Simulation summary

When diamond (C) is calculated with revPBE, the V/N is 6 A^3/atom. In experiments on it, the volume is 5.67 Å³/atom (303 K, diffraction).